Calculated properties

| crystal | space group | case | functional | result | expt. |
|---|---|---|---|---|---|
| orthorhombic FeAlF5 | Immm | - | PBEsol | net magnetic moment μ 0.57 Bohr magnetons per atom | - |
| cubic perovskite CsSnI3 | - | - | TPSS | V/N 50.0 Å^3/atom | CsSnI3 (Pnma): volume = 43.59 Å³/atom (300 K, diffraction) |
| orthorhombic ordered CsCl0.6Br0.4 | Cmmm | under uniaxial strain of +2% in the [010] direction | vdW-DF-cx | V/N 35.9 Å^3/atom | - |
| monoclinic ordered Sn0.25Ge0.75S | Pm | - | LDA | formation energy from the elements -0.40 eV per atom | - |
| tetragonal Ca2ZrTaO6 | P4/mmm | - | r2SCAN | ρ 5.578 g/cm³; avg. NN distance rNN 2.174 Å; cell length a 5.737 Å; length of lattice vector c 4.055 Å; average Ca-site bond length (12 nearest neighbors) 2.868 Å | - |
| NiCu3As2 | P-4m2 | - | MACE-MPA-0 (machine-learned potential) | K0 109 GPa | - |
| rhombohedral Co3Mn2S2 | R-3m | under biaxial strain of -3% in the (0001) plane | PET-OMat-S (machine-learned potential) | V/N 13.3 Å^3/atom | - |
| GeSe | - | two-dimensional crystal, uniaxially strained by +1.2% along a shortest lattice vector | HSEsol | CBM depth below vacuum 3.40 eV | - |